Simulation summary

Task: estimate the r2SCAN+D3(BJ)-ATM result for Sc$_3$Zn$_4$Al$_2$ [#12].
Answer: ΔE$_f$ -0.47 eV atom⁻¹

Task: estimate the LDA result for RuSe$_2$ [#12] (remark: doubtful: it includes the strain energy of another functional's geometry).
Answer: ΔE$_f$ -0.34 eV atom⁻¹
Measurements on RuSe2 (Pa-3) find a formation enthalpy of -162.1 kJ/mol (298.15 K, static decomposition pressures).

Q: What does r2SCAN-L give for ScHfP2 [I41/amd] (remark: doubtful: it includes the strain energy of another functional's geometry)?
A: The ΔE$_f$ is -1.51 eV atom⁻¹.

Q: What does MS-B86bl give for Fe$_3$Co$_2$Ni$_5$ [#156] (remark: doubtful: it includes the strain energy of another functional's geometry)?
A: The ΔE$_f$ is 0.03 eV atom⁻¹.

Q: What does SevenNet-0+D3(BJ) (machine-learned potential) give for BaTaRhO$_6$ [#149]?
A: The ΔE$_f$ is -2.10 eV atom⁻¹.

Q: What does r2SCAN+D4 give for CaB$_2$SiO$_6$ [#148] (remark: doubtful: it includes the strain energy of another functional's geometry)?
A: The ΔE$_f$ is -2.97 eV atom⁻¹.

Task: estimate the r2SCAN result for LiCu$_3$ZrSe$_4$ [#215].
Answer: ΔE$_f$ -0.85 eV atom⁻¹

Q: What does r2SCAN+D3(BJ) give for Cs$_4$MgAs$_2$ [#166] (remark: doubtful: it includes the strain energy of another functional's geometry)?
A: The ΔE$_f$ is -0.55 eV atom⁻¹.